Task: estimate the PBE+D3(BJ) result for silicon(IV) selenide (SiSe2) (Ibam, No. 72).
Answer: atomic volume 27.0 Å3/atom
In experiments on SiSe2 (Ibam), the volume is 28.25 Å³/atom (diffraction).

Task: estimate the PBE+D3(BJ) result for In2GaBAs4 (I-4, No. 82) (ε_biax = +2% in the (100) plane, all other strains zero).
Answer: calculated band-gap energy 0.17 eV

Task: estimate the DFT-PBEsol result for NaNbO3 (R3c) (+2.4% biaxial strain in the (0001) plane, other dimensions held).
Answer: average nearest-neighbor distance ⟨d_NN⟩ 2.024 Å, smallest first-neighbour distance of sodium 2.550 Å and distance from Na to its farthest first-shell neighbor 2.558 Å

Task: estimate the PBE+D3 result for Sb2SSeTe (R3m, No. 160) (ε_biax = +1.5% in the (0001) plane, all other strains zero).
Answer: m_e* 0.27 m_0

Q: What does DFT (LDA) give for chalcopyrite AgInSe2 (I-42d) (+2% biaxial strain in the (001) plane) (remark: without LO-TO splitting)?
A: The highest-frequency Γ mode without LO–TO splitting is 210 cm-1.
In the lab, unstrained AgInSe2 (I-42d) shows a highest zone-centre phonon of 219 cm⁻¹ (single crystal, polarised far-infrared reflectivity at room temperature).

Q: What does DFT-r2SCAN give for TiMoRu2 (P4/mmm) (remark: without LO-TO splitting)?
A: The highest-frequency Γ mode without LO–TO splitting is 287 cm-1.

Q: What does DFT-PBE give for BiSb7 (R3m)?
A: The atomic volume is 32.7 Å3/atom.

Q: What does DFT-PBEsol give for CuInTe2 (R3m)?
A: The mass density is 6.136 g/cc, the average nearest-neighbor distance ⟨d_NN⟩ is 2.615 Å, the a is 4.347 Å, the length of lattice vector c is 21.51 Å and the ⟨d_NN⟩ (In site, 4-fold coordination) is 2.822 Å.
In experiments on CuInTe2 (chalcopyrite, I-42d), the density is 6.1 g/cm³.